Calculated properties

## ZrTaN2 [P-6m2], uniaxially strained by -2.25% along [11-20]
GGA-PBE results
remark: without LO-TO splitting
highest Γ-point phonon frequency: 643 1/cm

## NiInSn2 [P-6m2]
MACE-MPA-0 (machine-learned potential) results
remark: without LO-TO splitting
highest Γ-point phonon frequency: 179 1/cm

## Sn2Pb3Si3 [P3m1]
PET-OMAD-S (machine-learned potential) results
remark: without LO-TO splitting
highest Γ-point phonon frequency: 474 1/cm

## zinc-blende GaN [F-43m]
GGA-PBE results
remark: without LO-TO splitting
highest Γ-point phonon frequency: 516 1/cm
experiment: highest zone-centre phonon 552 cm⁻¹

## hawleyite (CdS), uniaxially strained by +1.5% along [001]
GGA-PBEsol results
remark: without LO-TO splitting
highest Γ-point phonon frequency: 237 1/cm
experiment: CdS (F-43m): highest zone-centre phonon 246 cm⁻¹ (film, 4.1 nm, 100 K, in situ resonant Raman)

## LuIn3 [Pm-3m], lattice fixed to that of LaIn3
GGA-PBEsol results
remark: without LO-TO splitting
highest Γ-point phonon frequency: 111 1/cm

## ZnHgS2 [P-4m2]
PBE+D4 results
remark: without LO-TO splitting
highest Γ-point phonon frequency: 299 1/cm

## GaAlNP [P3m1], -1% biaxial strain in the (0001) plane
PET-OMat-S+D3(BJ) (machine-learned potential) results
remark: without LO-TO splitting
highest Γ-point phonon frequency: 686 1/cm

## PbCa2F6 [P-3m1]
GGA-PBEsol results
remark: without LO-TO splitting
highest Γ-point phonon frequency: 388 1/cm

## ZnSnO3 [R32]
LDA results
remark: without LO-TO splitting
highest Γ-point phonon frequency: 648 1/cm

## NaCl-type SrTe, biaxially strained by +1.6% in the (001) plane, cell otherwise fixed
GGA-PBEsol results
remark: without LO-TO splitting
highest Γ-point phonon frequency: 124 1/cm

## TaNbN2 [P3m1]
SevenNet-0 (machine-learned potential) results
remark: without LO-TO splitting
highest Γ-point phonon frequency: 641 1/cm

## Ba3ZnP2O [P4/mmm]
SevenNet-l3i5 (machine-learned potential) results
remark: without LO-TO splitting
highest Γ-point phonon frequency: 396 1/cm

## RuCd2Al [Pm]
MACE-MPA-0 (machine-learned potential) results
remark: without LO-TO splitting
highest Γ-point phonon frequency: 335 1/cm

## InGaPAs [R3m], +1% biaxial strain in the (0001) plane, other dimensions held
PET-OMat-S (machine-learned potential) results
remark: without LO-TO splitting
highest Γ-point phonon frequency: 320 1/cm

## 1T-SnSe2 [P-3m1], uniaxially strained by +0.5% along [11-20]
PBE+D3(BJ) results
remark: without LO-TO splitting
highest Γ-point phonon frequency: 239 1/cm

## TiSi [Cmmm], ε = +1.6% along [001], all other strain components zero
GGA-PBEsol results
remark: without LO-TO splitting
highest Γ-point phonon frequency: 347 1/cm

## HfWSi [P3m1]
GGA-PBEsol results
remark: without LO-TO splitting
highest Γ-point phonon frequency: 430 1/cm

## InSe, atomically thin sheet, biaxial strain ε∥ = +1%
AM05 results
remark: without LO-TO splitting
highest Γ-point phonon frequency: 224 1/cm

## Fe3Si [Fm-3m]
GGA-PBE results
remark: without LO-TO splitting
highest Γ-point phonon frequency: 334 1/cm

## ordered CdS0.5Te0.5 [P3m1], +1% (0001) biaxial strain
GGA-PBEsol results
remark: without LO-TO splitting
highest Γ-point phonon frequency: 255 1/cm

## ordered Ba0.5Sr0.5Cl2 [P4/mmm]
GGA-PBEsol results
remark: without LO-TO splitting
highest Γ-point phonon frequency: 200 1/cm

## SrCaAsCl [Pmmm]
GGA-PBEsol results
remark: without LO-TO splitting
highest Γ-point phonon frequency: 229 1/cm

## CoCl2 [P-3m1], lattice fixed to that of CoBr2
r²SCAN+rVV10 results
remark: without LO-TO splitting
highest Γ-point phonon frequency: 233 1/cm

## ordered Si0.5Ge0.25Sn0.25 [P-4m2], +1% (001) biaxial strain
LDA results
remark: without LO-TO splitting
highest Γ-point phonon frequency: 374 1/cm

## PbSn2SSe2 [P-3m1]
PET-OMat-S (machine-learned potential) results
remark: without LO-TO splitting
highest Γ-point phonon frequency: 183 1/cm

## MgZnO2 [P4/mmm], +3% biaxial strain in the (001) plane
GGA-PBEsol results
remark: without LO-TO splitting
highest Γ-point phonon frequency: 539 1/cm

## AgCuCl2 [P3m1], biaxially strained by +3.6% in the (0001) plane, cell otherwise fixed
GFN1-xTB (tight binding) results
remark: without LO-TO splitting
highest Γ-point phonon frequency: 237 1/cm

## BaPbTi2S6 [P4/mmm]
PET-OMat-S (machine-learned potential) results
remark: without LO-TO splitting
highest Γ-point phonon frequency: 377 1/cm

## InGaSe2, sheet
r²SCAN results
remark: without LO-TO splitting
highest Γ-point phonon frequency: 270 1/cm

## δ′-NbN, biaxially strained by +3% in the (0001) plane, cell otherwise fixed
PET-OMat-S (machine-learned potential) results
remark: without LO-TO splitting
highest Γ-point phonon frequency: 606 1/cm

## Ir3NiSi4 [R3]
PET-OMat-S (machine-learned potential) results
remark: without LO-TO splitting
highest Γ-point phonon frequency: 366 1/cm